{"formula": "Ag3NaGe2O6", "sg": "P6322", "xc": "r2SCAN", "shear modulus [GPa]": 49, "Young's modulus [GPa]": 132}
{"formula": "GaIn3Pt4Ta4(311) slab", "sg": "P-43m", "xc": "r²SCAN+rVV10", "remark": "may be polar", "surface energy [J/m2]": 2.4}
{"formula": "IrK3O5", "sg": "P1", "xc": "r2SCAN", "density [g/cm³]": 4.08, "energy above competing phases [meV/atom]": 13, "cohesive energy [eV/atom]": 3.96}
{"formula": "Ta3C2(01-15) slab", "sg": "R-3m", "xc": "r2SCAN", "surface energy [J/m2]": 2.2}
{"formula": "Sn2CuAs3", "sg": "Cmc21", "xc": "r²SCAN+rVV10", "density [g/cm³]": 5.73, "energy above competing phases [meV/atom]": 87, "cohesive energy [eV/atom]": 3.38, "states at Fermi level [per eV per atom]": 0.22}
{"formula": "CoZn", "sg": "I41/amd", "xc": "r2SCAN", "shear modulus [GPa]": 55, "Young's modulus [GPa]": 146}
{"formula": "OsPb2O6", "sg": "P42/mnm", "xc": "r2SCAN", "net moment [μB/atom]": 0.0}
{"formula": "Zn3Ir5Nb5Mg2Sb2(010) slab", "sg": "Imm2", "xc": "r2SCAN", "remark": "may be polar", "surface energy [J/m2]": 1.7}
{"formula": "Al3Ca(01-12) slab", "sg": "R-3m", "xc": "r2SCAN", "surface energy [J/m2]": 0.8}
{"formula": "Nb2BaO6", "sg": "Fd-3m", "xc": "HSE06", "calculated band gap [eV]": 4.5, "experiment": "Nb2BaO6 (C2221): band gap 3.77 eV (powder, diffuse reflectance)"}
{"formula": "Sr2AsO4Cl", "sg": "Cmce", "xc": "HSE06 with spin-orbit coupling where it matters, over all directions", "mean electron mass [m_e]": 0.45}
{"formula": "ZrSb", "sg": "P63/mmc", "case": "ISPIN = 1", "xc": "r2SCAN", "volume [Å³/atom]": 26}